## calcium tin bromide Ca₂SnBr₆ [R3̄m, #166]
r2SCAN+rVV10 results
computed VBM–CBM gap: 2.55 eV

## Ag₆Mg₃P₄S₁₆ [Pc, #7]
HSE06 results
computed VBM–CBM gap: 3.18 eV

## Bi₆Al₅IrW₆O₃₆ [P321, #150]
HSE06 results
computed VBM–CBM gap: 2.55 eV

## Fe₃Ru intermetallic [Fm3̄m, #225]
r2SCAN results
computed VBM–CBM gap: 0.00 eV

## nickel zinc telluride Ni₇Zn₄Te₂ [P4mm, #99]
r2SCAN results
computed VBM–CBM gap: 0.00 eV

## mercury beryllium telluride HgBe₃Te₄ [I4̄2m, #121]
DD-r2SCANH with spin-orbit coupling results
computed VBM–CBM gap: 1.78 eV

## strontium protactinium oxide SrPa₂O₆ [Immm, #71]
HSE06 results
computed VBM–CBM gap: 4.49 eV

## Zr₂N₂Te [I4/mmm, #139]
HSE06 results
computed VBM–CBM gap: 0.37 eV

## SmLuO2I2 [P4mm]
DD-r2SCANH results
remark: 4f levels left out
computed VBM–CBM gap: 5.06 eV

## iron rhodium silicide FeRhSi₂ [P2₁, #4]
r2SCAN results
computed VBM–CBM gap: 0.00 eV

## Rb₂TlPt₃Ir₃B₇N₇Te₁₂ [P3, #143]
HSE06 results
computed VBM–CBM gap: 0.49 eV

## Sr₁₀O₄(AsO₃)₃(AsO₄) [P1, #1]
HSE06 results
computed VBM–CBM gap: 4.57 eV

## Sr10PbBi4HfO24 [P-1]
HSE06 results
computed VBM–CBM gap: 2.49 eV

## Ti₈Ta₄PtAu₁₁C₈ [R3̄m, #166]
r2SCAN results
computed VBM–CBM gap: 0.00 eV

## MoO3 [P212121]
HSE06 results
computed VBM–CBM gap: 3.16 eV
experiment: MoO3 (Pnma): optical gap 3.05 eV

## Sm₃Sc(HO₂)(SeO₄)₄(OH)₃·4H₂O [P1, #1]
HSE06 results
remark: 4f levels left out
computed VBM–CBM gap: 4.69 eV

## Na₂Li₄LaSb₂As [R3m, #160]
HSE06 results
computed VBM–CBM gap: 0.82 eV

## PbO (lead(II) oxide) [I4₁/a, #88]
HSE06 results
computed VBM–CBM gap: 3.51 eV
experiment: PbO (tetragonal alpha-PbO, P4/nmm): band gap 1.9 eV (optical measurement)

## Ta₂CSeS [P6₃mc, #186]
HSE06 results
computed VBM–CBM gap: 0.00 eV

## Y₄N₂Te₃ [C2/m, #12]
HSE06 results
computed VBM–CBM gap: 1.15 eV

## strontium lanthanum tantalum oxide Sr₂LaTaO₆ [P2₁/c, #14]
r2SCAN results
computed VBM–CBM gap: 4.31 eV

## Sr₂ScO₃F [P4/nmm, #129]
HSE06 results
computed VBM–CBM gap: 5.22 eV
experiment: Sr2ScO3F (K2MgF4-type layered perovskite, I4/mmm): band gap 5.38 eV (powder, diffuse reflectance spectroscopy)

## Y₂AuIn intermetallic [Fm3̄m, #225]
r2SCAN results
computed VBM–CBM gap: 0.00 eV

## copper nickel telluride Cu₁₄Ni₂Te₁₅ [Pm, #6]
r2SCAN results
computed VBM–CBM gap: 0.00 eV